Simulation summary

spinel Mg2VO4, NSP calculation; LDA; atomic volume 10.0 Å^3/atom
InGa2Sb3 (space group P3m1, trigonal); PET-OMat-S (machine-learned potential); atomic volume 32.2 Å^3/atom
K4SnP2 (space group R-3m, rhombohedral); PET-OMat-S (machine-learned potential); atomic volume 38.1 Å^3/atom
ZnPbPAs (space group P3m1, trigonal); MACE-MPA-0 (machine-learned potential); atomic volume 26.3 Å^3/atom
LiNbO3-type MgSiO3; SevenNet-0+D3(BJ) (machine-learned potential); atomic volume 8.4 Å^3/atom [lab value: MgSiO3 (Pbca): volume 10.42 Å³/atom (diffraction)]
In2ScAlN4 (space group R3m, rhombohedral), under biaxial strain of +0.5% in the (0001) plane; SevenNet-0 (machine-learned potential); atomic volume 11.7 Å^3/atom
MgSnO3 (space group R3c, rhombohedral), P = 5 GPa; LDA; atomic volume 10.6 Å^3/atom
LaPd2Ge3 (space group P6/mmm, hexagonal); r²SCAN; atomic volume 19.0 Å^3/atom
Si4CGe3 (space group Pm, monoclinic), +1.2% [001] uniaxial strain; GFN1-xTB (tight binding); atomic volume 20.3 Å^3/atom
GdAuAsSb (space group P4/nmm, tetragonal); PBE+U; atomic volume 23.0 Å^3/atom
ordered Cd0.2Zn0.8Te (space group I-4m2, tetragonal), under biaxial strain of +1% in the (001) plane; LDA; atomic volume 29.1 Å^3/atom
TiAu (space group Pmma, orthorhombic), P = 9 GPa; CHGNet 0.3.0 (machine-learned potential); atomic volume 16.1 Å^3/atom [lab value: TiAu (Pm-3m) at ambient pressure: volume 17.23 Å³/atom (diffraction)]
LiRhO2 (space group Fd-3m); GGA-PBE; atomic volume 9.8 Å^3/atom
Ti2VPt (space group Fm-3m, cubic); r²SCAN; atomic volume 15.2 Å^3/atom
Ti2Si3C5 (space group P3m1, trigonal); MACE-MPA-0 (machine-learned potential); atomic volume 11.6 Å^3/atom
CaCoNiAs2 (space group I-4m2, tetragonal); GGA-PBEsol; atomic volume 15.9 Å^3/atom
Mo2SSe2Te (space group P3m1, trigonal); LDA; atomic volume 19.8 Å^3/atom
ordered Mg0.5Zn0.5O (space group P3m1, trigonal); PBE+D3; atomic volume 12.2 Å^3/atom
Hg3SSeTe (space group P3m1, trigonal); Stillinger-Weber (force field); atomic volume 28.7 Å^3/atom
Ba2TiSnO6 (space group Pmm2), -1.6% uniaxial strain along [001]; PET-OMAD-S (machine-learned potential); atomic volume 13.3 Å^3/atom
HfSeTe (space group P2/m, monoclinic); vdW-DF-cx; atomic volume 27.0 Å^3/atom
Mg3Zn2CdTe6 (space group P31m, trigonal); GGA-PBEsol; atomic volume 31.6 Å^3/atom
Ni3Au3Sn2 (space group Pm, monoclinic); GGA-PBE; atomic volume 16.5 Å^3/atom
Al2Ga2N3As (space group P3m1, trigonal); rev-vdW-DF2; atomic volume 14.2 Å^3/atom